Compound	Symmetry	Case	Theory	Remark	Volume [Å³ per atom]	experiment
WSiO4	I41md	Imm2 order	CHGNet 0.3.0 (machine-learned potential)	-	10.2	-
In2Ga3P5	Imm2	+0.8% biaxial strain in the (100) plane	r2SCAN meta-GGA	-	22.6	-
intermetallic Fe4CoNi15	P4/mmm	at 6 GPa	r2SCAN meta-GGA	-	10.5	-
intermetallic ScAgIn2	Fm-3m	-	MS0	-	20.9	-
Tl2CdPbS4	I-42m	-	DFT (PBEsol)	-	25.0	-
ZrSnSSe3	Cm	+1.6% biaxial strain in the (100) plane	r2SCAN+D3(BJ)	-	25.9	-
indium gallium selenide InGaSe2	P4/mmm	-	r2SCAN meta-GGA	-	23.0	-
rubidium copper germanide RbCuGe2	P42/mmc	-	AM05	-	45.4	-
calcium palladium phosphide CaPdP	P63/mmc	-	PET-OMat-S (machine-learned potential)	-	20.4	-
SrCa2In2As4	P-1	P-1 order	DFT (PBEsol)	-	27.6	-
MgZn3S3Te	P3m1	-	DFT (PBEsol)	-	22.2	-
intermetallic Ru2Co3PtAl6	P4/mmm	-	HSE06 hybrid DFT	doubtful	12.9	-
magnesium zinc telluride MgZn2Te3	Imm2	-	HSE06 hybrid DFT	-	30.5	-
intermetallic RuNiCu9Al	P3m1	-	DFT (PBEsol)	-	11.8	-
cobalt silicide Co3Si	Cmcm	-	SOGGA11	-	11.2	-
nickeline (nickel monoarsenide)	-	+0.75% biaxial strain in the (0001) plane	DFT-LDA	-	13.7	unstrained NiAs (P63/mmc): volume 14.07 Å³/atom (diffraction)
SiSSe	P21/c	-	rev-vdW-DF2	-	24.8	-
HgMg2Zn2SeTe4	Cm	-1% biaxial strain in the (010) plane	PET-OMAD-S (machine-learned potential)	-	29.7	-
Si3GeC6	Cm	-	DFT (PBEsol)	-	9.8	-
Hf6Zn4InPb	I4/mmm	+2% biaxial strain in the (001) plane	r2SCAN meta-GGA	-	19.5	-
In3PAs2	I-4m2	-	DFT-LDA	-	26.7	-
double perovskite LiLa2RuO6	-	+1.2% biaxial strain in the (001) plane	SevenNet-l3i5 (machine-learned potential)	-	12.9	unstrained LiLa2RuO6 (P21/c): volume 12.20 Å³/atom (diffraction)
intermetallic CoPt4	I4/mmm	spins alternating (001) planes	DFT (PBEsol)	-	14.2	-
cesium uranium gold selenide CsUAuSe3	Cmcm	-	r2SCAN meta-GGA	-	30.6	-
lutetium nickel indium silicide Lu2Ni4InSi3	P-4m2	-	SevenNet-l3i5 (machine-learned potential)	-	15.4	-
A15 V3Sn	-	-	r2SCAN+SOC	-	15.0	volume 15.35 Å³/atom (diffraction)
Mg3Be2Se4Te	Imm2	-	HSE06 hybrid DFT	-	23.3	-
Pt2S3Te	P-1	at 1 GPa	r2SCAN meta-GGA	doubtful: it relaxed to a cell whose proportions differ from the given one's by over 8%	21.5	-
vanadium platinum silicide VPt4Si5	P3m1	+1.6% biaxial strain in the (0001) plane	HSE06 hybrid DFT	-	16.3	-
intermetallic CaCoGa6	P4/mmm	-	DFT (PBEsol)	-	17.6	-
sodium barium cadmium antimonide NaBaCdSb	F-43m	-	DFT (PBEsol)	-	31.2	-
intermetallic WPdNi6	P4/mmm	-	PET-OMat-S (machine-learned potential)	-	11.9	-